Simulation summary

| crystal | symmetry | system | measured | functional | remark | volume [A^3/atom] |
|---|---|---|---|---|---|---|
| rock-salt HfN | Fm-3m | - | volume 11.53 Å³/atom (diffraction) | PBEsol | - | 11 |
| TaNbCN | #156 | +0.5% [1-100] uniaxial strain | - | PBE | - | 11 |
| aluminum oxide chloride | #59 | - | volume 16.71 Å³/atom (diffraction) | r2SCAN+rVV10 | - | 15 |
| β-NaFeO2-type zinc germanium dinitride | - | - | volume 11.40 Å³/atom (diffraction) | PET-OMat-S (machine-learned potential) | - | 12 |
| MnMoO<sub>3</sub>F<sub>2</sub> | #63 | - | - | PBE+U | - | 14 |
| CsNaPb<sub>2</sub>I<sub>6</sub> | #123 | - | - | PET-OMat-S+D3(BJ) (machine-learned potential) | - | 51 |
| N-phase sodium niobium oxide | - | - | volume 11.93 Å³/atom (84 K, diffraction) | MACE-MPA-0 (machine-learned potential) | - | 13 |
| FeBi2S4 | Pnma | at 3 GPa | - | r2SCAN | doubtful | 20 |
| Li<sub>6</sub>Hf<sub>2</sub>S<sub>7</sub> | #15 | - | - | SevenNet-0 (machine-learned potential) | - | 18 |
| Li2AgAuPd2O4 | Pmm2 | - | - | PET-OMat-S (machine-learned potential) | - | 13 |
| Sr<sub>2</sub>NbTiO<sub>6</sub> | #123 | biaxially strained by -1.5% in the (110) plane | - | PET-OMAD-S (machine-learned potential) | - | 12 |
| MgCoTi2O6 | #146 | uniaxially strained by +3.6% along [1-100] | - | PET-OMat-S (machine-learned potential) | - | 11 |
| hafnium titanate | #12 | biaxially strained by +3% in the (010) plane | - | PET-OMat-S (machine-learned potential) | - | 13 |
| AgCu<sub>2</sub>In | #216 | - | - | PBE | - | 16 |
| ScAlN2 | Pna21 | - | - | PET-OMAD-S (machine-learned potential) | doubtful: it relaxed to a cell whose proportions differ from the given one's by over 8% | 12 |
| ScCu<sub>2</sub>InO<sub>4</sub> | #12 | biaxially strained by +2% in the (010) plane | - | PBEsol | - | 13 |
| Ge4C | I-4m2 | - | - | PET-OMat-S (machine-learned potential) | - | 19 |
| ScSi2TaO8 | I-4m2 | - | - | SevenNet-l3i5 (machine-learned potential) | - | 11 |
| Co<sub>3</sub>NiSi<sub>4</sub> | #146 | biaxially strained by +3% in the (0001) plane | - | PBE | - | 11 |
| MgZnO<sub>2</sub> | #166 | - | - | PET-MAD-S 1.6 (machine-learned potential) | - | 10 |
| Al<sub>5</sub>N<sub>4</sub>As | #82 | - | - | r2SCAN | - | 12 |
| PtNi<sub>3</sub>AuZn<sub>3</sub> | #115 | - | - | PET-OMat-S (machine-learned potential) | - | 13 |
| Mg<sub>5</sub>ZnO<sub>6</sub> | #12 | - | - | PBEsol+U | - | 9 |
| TiSn<sub>3</sub>S<sub>8</sub> | #166 | -1% [1-100] uniaxial strain | - | SevenNet-l3i5 (machine-learned potential) | - | 23 |
| BaTiO3 | Amm2 | -2.4% biaxial strain in the (001) plane | unstrained BaTiO3 (Amm2): volume 12.87 Å³/atom (diffraction) | PBEsol | - | 12 |
| SrFe<sub>4</sub>Pb<sub>2</sub> | #140 | - | - | PBE | - | 20 |
| Zn<sub>7</sub>S<sub>4</sub>Se<sub>3</sub> | #160 | biaxially strained by +0.75% in the (0001) plane | - | PBEsol | - | 21 |
| In<sub>2</sub>AlP<sub>3</sub> | #119 | - | - | optB88-vdW | - | 24 |
| MgCdZnS<sub>3</sub> | #156 | - | - | PBEsol | - | 22 |
| dicopper oxide | #224 | - | volume 12.97 Å³/atom (diffraction) | r2SCAN | - | 13 |
| η-AuSn<sub>4</sub> | #68 | - | AuSn4 (Aea2): volume 24.84 Å³/atom (diffraction) | MACE-MPA-0 (machine-learned potential) | - | 26 |
| SrNi<sub>2</sub>O<sub>4</sub> | #62 | - | - | PBE+U | - | 11 |